Calculated properties

LiMnNaO$_8$Ta$_3$ [R3m, #160]
functional: DFT (r2SCAN)
remark: doubtful: it includes the strain energy of another functional's geometry
E$_f$: -2.54 eV atom⁻¹

ordered Al$_{0.25}$Ga$_{0.75}$Sb [P3m1, #156]
functional: DFT-LDA
remark: doubtful: it includes the strain energy of another functional's geometry
E$_f$: -0.10 eV atom⁻¹

ordered Zr$_{0.5}$Ti$_{0.5}$Se$_2$ [P2/m, #10], 2D sheet, 1-layer
functional: vdW-DF-C09
remark: doubtful: it includes the strain energy of another functional's geometry
E$_f$: -1.19 eV atom⁻¹

ordered Mg$_{0.2}$Cd$_{0.8}$S$_{0.8}$Te$_{0.2}$ [I$\bar{4}$m2, #119]
functional: WC
remark: doubtful: it includes the strain energy of another functional's geometry
E$_f$: -0.72 eV atom⁻¹

FeB-type titanium monosilicide
functional: DFT (PBE)
E$_f$: -0.77 eV atom⁻¹
measured: formation enthalpy -145 kJ/mol (direct reaction calorimetry)

GaTi$_2$ [P6$_3$/mmc, #194]
functional: rVV10
remark: doubtful: it includes the strain energy of another functional's geometry
E$_f$: -0.35 eV atom⁻¹
measured: formation enthalpy -117 kJ/mol, or -0.404 eV per atom (give or take 0.015, by high-temperature direct synthesis calorimetry)

ordered Si$_{0.5}$Ge$_{0.5}$ [Pmna, #53]
functional: DFT (PBE)
E$_f$: 0.02 eV atom⁻¹

HfO$_6$SiSr$_2$ [Fm$\bar{3}$m, #225]
functional: MACE-MPA-0 (machine-learned potential)
E$_f$: -3.27 eV atom⁻¹

BrCdCl [Cm, #8]
functional: PBE+D3(BJ)
E$_f$: -1.14 eV atom⁻¹

zinc-blende gallium phosphide
functional: PET-MAD-S 1.6 (machine-learned potential)
E$_f$: -0.52 eV atom⁻¹
measured: formation enthalpy -102 kJ/mol (cubic)

O$_8$Si$_3$Ti [Immm, #71]
functional: SevenNet-l3i5 (machine-learned potential)
E$_f$: -2.65 eV atom⁻¹

ordered Ge$_{0.5}$Si$_{0.5}$O$_2$ [P321, #150]
functional: MS2
remark: doubtful: it includes the strain energy of another functional's geometry
E$_f$: -2.11 eV atom⁻¹